Calculated properties

## ordered Cd<sub>0.4</sub>Zn<sub>0.6</sub>S<sub>0.6</sub>Se<sub>0.4</sub> (R-3m)
MACE-MPA-0 (machine-learned potential) results
frequency of the lowest Γ-point optical mode (negative values denote imaginary frequencies): -88.85 cm⁻¹

## Cu<sub>2</sub>ZnVS<sub>4</sub> (I-4)
PET-OMat-S (machine-learned potential) results
remark: without LO-TO splitting
highest optical phonon frequency at Γ: 393 cm⁻¹

## VSi (P213)
HSE06 results
ΔE<sub>f</sub>: -0.52 eV/atom

## C<sub>5</sub>H<sub>14</sub>ClN<sub>3</sub> (P2<sub>1</sub>/c), P = 2 GPa
vdW-DF3-opt2 results
volume per atom: 7.6 A^3/atom
measured: C5H14ClN3 (P21/c) at ambient pressure: volume 8.91 Å³/atom (120 K, diffraction)

## Mg<sub>2</sub>AlBiO<sub>6</sub> (R3), (0001) biaxial strain, ε = +1.6%
PBEsol results
average electron effective mass: 0.37 m0

## CH<sub>8</sub>N<sub>4</sub>O<sub>4</sub>S (P-1)
r2SCAN+rVV10 results
remark: doubtful
average electron effective mass: 5.40 m0

## MgGa<sub>2</sub>Se<sub>3</sub>Te (P1), P1 site ordering, fraction of unlike pairs = 42%
PBEsol results
average electron effective mass: 0.17 m0

## RuNi<sub>2</sub>Al<sub>3</sub> (P-3m1)
vdW-DF-cx results
DOS near E<sub>F</sub> (about ±0.2 eV): 0.512 states/eV per atom

## YAgCuPb (F-43m)
r²SCAN results
reflectivity at 589 nm: 63.67 %
refractive index at 589 nm: 2.822
k at 589 nm: 4.058
refractive index at 193 nm: 0.838
k at 193 nm: 2.022

## BeMg<sub>2</sub>Te<sub>3</sub> (Cmc2<sub>1</sub>)
r²SCAN results
hole effective mass (harmonic mean over directions): 0.430 m0
median optical transition energy E<sub>med</sub>: 5.550 eV

## CdHg3Zn4Se8 (P3m1)
PBEsol results
theoretical E<sub>gap</sub>: 0.00 eV

## Zr<sub>2</sub>PtPd<sub>3</sub>Si<sub>4</sub> (P-4m2)
PET-OMat-S (machine-learned potential) results
remark: without LO-TO splitting
highest optical phonon frequency at Γ: 421 cm⁻¹

## BaFeSbO<sub>6</sub> (P312), spin polarisation off
PBEsol results
volume per atom: 14.4 A^3/atom

## Rb2Sn2O3 (R-3m), +3.6% shear strain between [1-100] and [0001]
PBEsol results
remark: without LO-TO splitting
highest optical phonon frequency at Γ: 674 cm⁻¹

## BeCu<sub>2</sub>PbS<sub>4</sub> (I-42m)
r²SCAN results
volume per atom: 19.1 A^3/atom

## HMnOI (Cmc2<sub>1</sub>)
r²SCAN results
volume per atom: 17.0 A^3/atom